Co2 Pd3 Pt3 [Fmmm] by EAM (force field) → mean atomic volume 13.9 Å³/atom
Zn2HfTiO6 [R3] by PBEsol (remark: doubtful) → average electron effective mass 2.93 m₀
ordered Zr0.5Ti0.5NbSi [P4mm] by r2SCAN (remark: without LO-TO splitting) → highest phonon wavenumber at q = 0 (without LO–TO splitting) 387 cm⁻¹
Ca2 Ni2 Zn1 [Immm], +1.6% biaxial strain in (100), no Poisson relaxation by HSE06 → N(E) within ~0.2 eV of EF 0.384 states/eV per atom, strain energy Es 3.544 meV atom⁻¹, mean in-plane normal stress in the tension-positive convention 1.778 GPa
Bi1 S4 Ta1 [I4_1/a] by GAM → harmonic average of the effective mass of holes over crystal directions 1.001 m₀
W2CrSi2C5 [P3m1], on the lattice of W2HfSi2C5 by HSE12 → N(E) within ~0.2 eV of EF 0.168 states/eV per atom, spin polarisation near the Fermi level 39.59 %, maximum spin magnetic moment on a single atom 2.543 Bohr magnetons
La1 Sc3 [P-6m2] by HSE06 → theoretical bandgap 0.00 eV
Al5 Ti1 [P6_322] by r2SCAN → N(E) within ~0.4 eV of EF 0.490 states/eV per atom, spin polarisation near the Fermi level -20.06 %, maximum spin magnetic moment on a single atom 0.966 Bohr magnetons
Hf1 Pd1 [Cmcm] by PET-MAD-S 1.6 (machine-learned potential) → ΔEf -0.70 eV per atom; vs observed: formation enthalpy = -134.8 kJ/mol, or -0.6986 eV/atom (high-temperature mixing calorimetry at 1400 K)
CaZr2SO8 [Cmmm] by HISS → lowest q = 0 optical phonon frequency ν_opt (minus sign if imaginary) 55.13 cm⁻¹
Pt2Si [P-62m] by HSE06 → mean atomic volume 14.4 Å³/atom; vs observed: Pt2Si (I4/mmm): volume = 15.49 Å³/atom (diffraction)
Be2 S1 Te4 Zn3 [R3m] by PBEsol → mean atomic volume 24.0 Å³/atom
Nb1 S2 Se2 W1 [P-6m2] by r2SCAN+D3(BJ) → lowest q = 0 optical phonon frequency ν_opt (minus sign if imaginary) 23.24 cm⁻¹
C2 Hf3 N1 [P-3m1] by MACE-MPA-0 (machine-learned potential) → lowest q = 0 optical phonon frequency ν_opt (minus sign if imaginary) 91.47 cm⁻¹
S2 Te1 Zn3 [I-4m2] by r2SCAN → ΔEf -0.79 eV per atom
AuCu [C2/m] by LDA → N(E) within ~0.4 eV of EF 0.292 states/eV per atom
H6 Ir1 La1 [R-3m], (11-20) biaxial strain, ε = +1.2% by PBEsol → lowest q = 0 optical phonon frequency ν_opt (minus sign if imaginary) 67.69 cm⁻¹, ⟨ε∞⟩ 7.273, polarization-averaged long-wavelength refractive index 2.697
Y3LiCu2 [P4/mmm], on the lattice of Y3PdCu2 by r2SCAN → basal-plane resistivity due to electron-phonon scattering at room temperature 22.87 uOhm cm, c-axis electron-phonon resistivity at room temperature 37.32 uOhm cm, λe-ph 0.411, electron mean free path at room temperature 5.297 nm
Ca2 Cd1 Te3 [P-3m1] by HSE06 → average electron effective mass 0.35 m₀
Ag1 Ca1 Cu1 Si2 [I-4m2], at 1.5 GPa by HSE06 → N(E) within ~0.2 eV of EF 0.246 states/eV per atom
LaYO3 [P-3m1] by DD-r2SCANH → theoretical lowest direct bandgap 6.266 eV
In2 Mg1 O6 Zn2 [R3m], (11-20) biaxial strain, ε = -2% by PBEsol → lowest q = 0 optical phonon frequency ν_opt (minus sign if imaginary) 53.25 cm⁻¹
Na4GaI2Cl3 [Cm] by PET-MAD-S 1.6 (machine-learned potential) → mean atomic volume 27.4 Å³/atom
Ir3 Ru3 W2 [P-6m2] by r2SCAN → a 5.479 Å, length of lattice vector c 4.373 Å, ρ 18.22 g/cm³, mean distance to the closest neighbouring atom 2.696 Å
Ba2 F6 Zn1 [P-3m1], -1.5% strain applied along the [0001] axis by r2SCAN → mean strain normal to the load axis 0.510 %
S3 Sc4 [R-3m] by rVV10 → mean atomic volume 19.3 Å³/atom
MgHgTe2 [P3m1] by PET-MAD-S 1.6 (machine-learned potential) → Hill-averaged shear modulus GH 13.89 GPa, E_VRH 37.09 GPa, C11 57.78 GPa, C12 30.99 GPa, C13 23.42 GPa, C33 65.76 GPa
Ta1 Zn5 [P-62m] by PBEsol → mean atomic volume 14.4 Å³/atom
Al3 As1 N1 P1 [Imm2], +1% strain applied along the [010] axis by HSE06 → theoretical lowest direct bandgap 1.236 eV
BeCdHgSe3 [P3m1] by WC (remark: doubtful: the gap is so narrow that the bands may be inverted) → harmonic average of the effective mass of holes over crystal directions 0.090 m₀
GaP (gallium phosphide) by PBEsol → frequency of the highest optical mode at Γ in the computed cell 359.2 cm⁻¹
zinc-blende Si0.5Ge0.5 by GFN1-xTB (tight binding) (remark: without LO-TO splitting) → highest phonon wavenumber at q = 0 (without LO–TO splitting) 332 cm⁻¹; vs observed: Si0.5Ge0.5 (diamond-type random alloy, Fd-3m): highest zone-centre phonon = 490 cm⁻¹ (film, 300 K, Raman scattering)